Task: estimate the revTPSS result for Cr4AlSnC2 (space group P-6m2, hexagonal) (+2.4% biaxial strain in the (0001) plane, other dimensions held) (remark: doubtful).
Answer: net moment 0.1 μB/atom

Q: What does PBE+D3(BJ) give for CuScAsCl (space group R3m, rhombohedral)?
A: The net moment is 0.1 μB/atom.

Q: What does WC give for BaLaFe2O6 (space group Fm-3m) (-3% uniaxial strain along [111])?
A: The net moment is 0.7 μB/atom.

Task: estimate the PBE+U result for Sr3Ni2O5 (space group Immm, orthorhombic) (+2.4% biaxial strain in the (100) plane).
Answer: net moment 0.1 μB/atom

Q: What does r2SCAN+rVV10 give for La2CrNiO6 (space group R-3, rhombohedral)?
A: The net moment is 0.4 μB/atom.

Task: estimate the DFT-r2SCAN result for iron platinum (space group R-3m, rhombohedral).
Answer: net moment 1.7 μB/atom
In the lab, FePt (P4/mmm) shows a net moment of 1.7 μB/atom.

Q: What does DFT-PBE give for a sheet of VMoS4?
A: The net moment is 0.1 μB/atom.

Task: estimate the DFT-PBE result for Mn6Rh7Ga16 (space group Fm-3m, cubic).
Answer: net moment 0.7 μB/atom

Task: estimate the LDA+U result for Sc2RuFeO6 (space group R3) (remark: doubtful).
Answer: net moment 0.4 μB/atom

Q: What does vdW-DF-cx give for magnetite (triiron tetraoxide) (remark: not the ground state)?
A: The net moment is 1.9 μB/atom.
When it is measured, the saturation moment per atom is 0.586 μB (inverse spinel, low temperature).

Q: What does DFT (LDA) give for tetrataenite (NiFe) (+2% uniaxial strain along [001])?
A: The net moment is 1.4 μB/atom.
As measured, unstrained Fe0.5Ni0.5 (alloy, Fm-3m) has a saturation moment per atom of 1.69 μB (experimental value quoted from Swartzendruber et al.).

Q: What does DFT-r2SCAN give for H2MnFeO4 (space group Pmc21, orthorhombic)?
A: The net moment is 0.1 μB/atom.

Q: What does PBE+U give for Sr3Ni2MoO9 (space group P63/mmc)?
A: The net moment is 0.1 μB/atom.

Task: estimate the LAK result for GdRu2 (space group Fd-3m) (+2.4% biaxial strain in the (001) plane) (remark: doubtful).
Answer: net moment 1.8 μB/atom
Experimentally, unstrained GdRu2 (C14, P63/mmc) has a saturation moment per atom of 2.12 μB.

Task: estimate the DFT-PBEsol result for 2H-barium manganese trioxide (space group P63/mmc, hexagonal) (+2% biaxial strain in the (10-10) plane) (remark: not the ground state).
Answer: net moment 0.6 μB/atom

Q: What does DFT-PBE give for CoNiSi (space group F-43m, cubic)?
A: The net moment is 0.5 μB/atom.